DFT results

| crystal | space group | system | method | remark | result | expt. |
|---|---|---|---|---|---|---|
| rhombohedral AuCa2Ni3 | R-3m, #166 | - | PET-OMat-S (machine-learned potential) | - | Hill-averaged shear modulus G_H 40.90 GPa; Hill Young's modulus E_H 107.1 GPa; c11 146.8 GPa; c12 62.33 GPa; c13 66.79 GPa; c33 157.7 GPa | - |
| trigonal HfNbSe3Te | P3m1, #156 | - | HSE06 hybrid DFT | - | theoretical E_g 0.00 eV | - |
| orthorhombic H4I2Rb2SSe | Pmm2, #25 | - | r2SCAN meta-GGA | - | ΔH_f -0.77 eV/atom | - |
| tetragonal BiBrO2Pb | I4mm, #107 | - | HSE06 hybrid DFT | - | theoretical smallest valence-to-conduction band gap at the same k-point 2.950 eV | BiBrO2Pb (alloy, I4/mmm): band gap 2.47 eV (optical absorption edge) |
| orthorhombic AlGa2N3 | C222_1, #20 | - | r2SCAN meta-GGA | - | ρ 5.221 g/cm^3; average nearest-neighbor distance ⟨d_NN⟩ 1.908 Å; unit cell dimension a 4.452 Å; unit-cell edge length b 13.36 Å; c-axis lattice parameter 4.457 Å; average distance from the N site to its 4 nearest neighbors 1.929 Å | - |
| trigonal ordered Sn0.25Ge0.625Si0.125 | P3m1, #156 | under uniaxial strain of +3% in the [0001] direction, other dimensions fixed | AM05 | - | E_strain 8.989 meV/atom; uniaxial stress (tension positive) 3.568 GPa | - |
| tetragonal CdSe | P4_2/mnm, #136 | - | r2SCAN meta-GGA | - | c11 43.75 GPa; c12 49.55 GPa; c13 42.43 GPa; c33 83.01 GPa; c44 11.37 GPa | - |
| delta-NbNi3 | - | biaxially strained by +1.6% in the (010) plane, cell otherwise fixed | r²SCAN+SOC | - | near-Fermi-level density of states (DOS, window half-width ≈ 0.2 eV) 0.639 states/eV per atom; E_strain 9.679 meV/atom; average in-plane stress (tensile positive) 7.922 GPa | - |
| rhombohedral Ca2Pd3Si | R-3m, #166 | (11-20) in-plane biaxial strain of +2% | r2SCAN meta-GGA | - | perpendicular strain ε_⊥ along the (11-20) normal -1.371 % | - |
| orthorhombic GaTe | Fmm2, #42 | in the unit cell of AlTe | HSE12 | - | theoretical smallest valence-to-conduction band gap at the same k-point 1.903 eV | GaTe (P63/mmc): smallest direct gap 1.45 eV (film, optical transmission) |
| alpha-GeTe | R3m | at 1.5 GPa | r2SCAN meta-GGA | - | unit cell dimension a 4.158 Å; c-axis lattice parameter 10.73 Å; ρ 6.210 g/cm^3; average nearest-neighbor distance ⟨d_NN⟩ 2.806 Å; shortest Te–X distance (X in the first shell) 2.806 Å; distance from Te to its farthest first-shell neighbor 3.205 Å | GeTe (R3m) at ambient pressure: density 6.14 g/cm³; GeTe (rhombohedral, R3m) at ambient pressure: a = 4.156, c = 10.663 Å (hexagonal axes) |
| tetragonal LaNi3Si | P4mm, #99 | - | HSE06 hybrid DFT | doubtful: it includes the strain energy of another functional's geometry | ΔH_f -0.53 eV/atom | - |
| BaCu | P63/mmc | - | r2SCAN meta-GGA | - | ΔH_f -0.04 eV/atom | - |
| kesterite Cu2GeTe4Zn | - | - | r2SCAN meta-GGA | without LO-TO splitting | highest optical phonon frequency at Γ 214 cm-1 | - |
| monoclinic O5Sr2W | C2/c, #15 | - | DFT-LDA | - | bulk modulus 113 GPa | - |
| MgZrRu4 | F-43m | +3% biaxial strain in the (001) plane | HSE06 hybrid DFT | - | theoretical E_g 0.00 eV | - |
| VMoSi2 | Pmm2 | on the lattice of TiMoSi2 | r²SCAN+rVV10 | - | near-Fermi-level density of states (DOS, window half-width ≈ 0.2 eV) 0.695 states/eV per atom; average v_F 4.305 10⁵ m/s; polarization-averaged intraband plasma energy 5.483 eV; product of resistivity and electron mean free path, averaged over directions 8.922 10⁻¹⁶ Ω m² | - |
| W5Cu | Cmmm | - | TPSS | doubtful: it includes the strain energy of another functional's geometry | ΔH_f 0.31 eV/atom | - |
| tetragonal BaGa4Si3 | P4/mmm, #123 | in the unit cell of BaGa4Al3 | DFT (PBEsol) | - | room-temperature resistivity 27.2 μΩ cm | - |
| orthorhombic GaHfMgZn | Pmmm, #47 | in the unit cell of MgTiZnGa | PET-OMat-S (machine-learned potential) | without LO-TO splitting | highest optical phonon frequency at Γ 322 cm-1 | - |
| cubic Ba2O6SrW | Fm-3m, #225 | - | HSE06 hybrid DFT | - | frequency of the lowest Γ-point optical mode (negative values denote imaginary frequencies) -140.5 cm-1 | - |
| berndtite (S2Sn) | P-3m1, #164 | - | PET-OMat-S+D3(BJ) (machine-learned potential) | - | volume per atom 22.6 Å³ per atom | - |
| tetragonal MgNiO2 | I4_1/amd, #141 | (001) in-plane biaxial strain of +1% | OFR2 | not the ground state | net spin moment 0.50 Bohr magnetons per atom | - |
| tetragonal H4KMgRb | I4mm, #107 | at 15 GPa | HSE06 hybrid DFT | - | theoretical smallest valence-to-conduction band gap at the same k-point 4.937 eV | - |